First-principles data

Task: estimate the revTPSS result for CsYCdSe3 (Cmcm).
Answer: theoretical E_gap 2.35 eV
In the lab, CsYCdSe3 (Cmcm) shows an optical gap of 2.54 eV (for light along the 11.1 Å axis, at an unstated temperature, by optical absorption, on a single crystal).

Task: estimate the PET-OMat-S (machine-learned potential) result for MgBeZn2S4 (P3m1).
Answer: ΔH_f -0.97 eV atom⁻¹

Task: estimate the AM05 result for TaVIr2O8 (Immm) (+0.5% biaxial strain in the (001) plane).
Answer: magnetic moment 0.08 Bohr magnetons per atom

Q: What does PET-OMAD-S (machine-learned potential) give for CuCo2Nb (Fm-3m, no. 225) ((001) plane strained biaxially by -0.75%) (remark: without LO-TO splitting)?
A: The highest Γ-point phonon frequency is 241 cm⁻¹.

Task: estimate the PBEsol result for Sn8Au2PdNi (I4/mmm, no. 139).
Answer: min. optical phonon freq. at Γ (imag. as negative) 52.76 cm⁻¹

Task: estimate the PBEsol result for PbSnHfBa3O9 (P3m1, no. 156).
Answer: second-order elastic constant C33 252.7 GPa, second-order elastic constant C44 91.53 GPa, ν (Hill average) 0.253, longitudinal wave speed c_L in a polycrystal 5.713 km/s, transverse acoustic velocity v_T in polycrystalline form 3.287 km/s and θ_D from the mean sound velocity 444.4 K

Q: What does HSE06 give for MnTi4Hf (P-1, no. 2)?
A: The volume is 16.6 A^3/atom.

Task: estimate the PET-OMAD-S (machine-learned potential) result for Pb3SiO8 (Immm, no. 71).
Answer: volume 12.5 A^3/atom

Q: What does MS-PBEl give for TaWTi2Si4 (Pmm2) (remark: doubtful: it includes the strain energy of another functional's geometry)?
A: The ΔH_f is -0.28 eV atom⁻¹.

Q: What does PBEsol on HSE06 bands with spin–orbit coupling give for cadmoselite (CdSe) (-1.5% [11-20] uniaxial strain)?
A: The one-third of the trace of the electron mobility tensor at 300 K is 731.9 cm2/V·s, the electron mobility parallel to the applied stress at 300 K is 719.6 cm2/V·s, the electron mobility μ_e at 300 K averaged over directions normal to the stress axis is 738.0 cm2/V·s, the μ_h (300 K, directional average) is 47.45 cm2/V·s, the hole mobility along the stress direction at 300 K is 75.01 cm2/V·s and the average μ_h normal to the stress axis at 300 K is 33.67 cm2/V·s.
Experimentally, unstrained CdSe (P63mc) has a hole mobility of 50 cm²/(V s) (300 K). Experimentally, unstrained CdSe (hexagonal (α), P63mc) has an electron mobility of 650 cm²/(V s).

Q: What does PET-OMat-S (machine-learned potential) give for Ag3K3Sb2 (R-3m, no. 166)?
A: The ΔH_f is -0.35 eV atom⁻¹.

Task: estimate the r2SCAN result for CoCu5 (Cmmm).
Answer: volume 11.5 A^3/atom